SnGe3 (No. 166), under uniaxial strain of +3% in the [11-20] direction
functional: SevenNet-l3i5 (machine-learned potential)
mean atomic volume: 26.8 Å³ per atom

Al2CuPt2 (No. 156)
functional: DFT (LDA)
mean atomic volume: 15.2 Å³ per atom

InAuTe2 (No. 1), (001) in-plane biaxial strain of -1.6%
functional: DFT (r2SCAN)
mean atomic volume: 32.0 Å³ per atom

Ni3Ta (No. 69)
functional: DFT (LDA)
mean atomic volume: 11.6 Å³ per atom
experimental value: Ni3Ta (Pmmn): volume 12.34 Å³/atom (diffraction)

Pd2NiTi3Ge3 (No. 38)
functional: hybrid DFT (HSE06)
mean atomic volume: 14.8 Å³ per atom

AuTa (No. 123)
functional: DFT (PBEsol)
mean atomic volume: 17.0 Å³ per atom

In8P4As3Sb (No. 156)
functional: DFT (LDA)
mean atomic volume: 27.0 Å³ per atom

HfRh2Zn (P4/mmm)
functional: hybrid DFT (HSE06)
mean atomic volume: 15.1 Å³ per atom

SnZnCuNaSe4 (No. 82)
functional: SOGGA
mean atomic volume: 25.0 Å³ per atom

Be2CdS2Se (Cmc21)
functional: DFT (LDA)
mean atomic volume: 17.4 Å³ per atom

HgPb3Te4 (No. 6)
functional: SevenNet-l3i5 (machine-learned potential)
remark: doubtful: it relaxed to a cell whose proportions differ from the given one's by over 8%
mean atomic volume: 44.1 Å³ per atom

SiSn (No. 186)
functional: SCAN+rVV10
mean atomic volume: 26.8 Å³ per atom

AgAuMg2 (No. 225), input structure in space group I4/mmm
functional: OFR2
mean atomic volume: 17.2 Å³ per atom

Sn2SiGe5 (No. 8), (001) in-plane biaxial strain of +3%
functional: GFN1-xTB (tight binding)
mean atomic volume: 26.4 Å³ per atom

Sn2V5Hf (No. 115)
functional: DFT (PBEsol)
mean atomic volume: 15.8 Å³ per atom

CuAu2Pt3 (No. 164), under uniaxial strain of -0.5% in the [1-100] direction
functional: SevenNet-l3i5 (machine-learned potential)
mean atomic volume: 15.9 Å³ per atom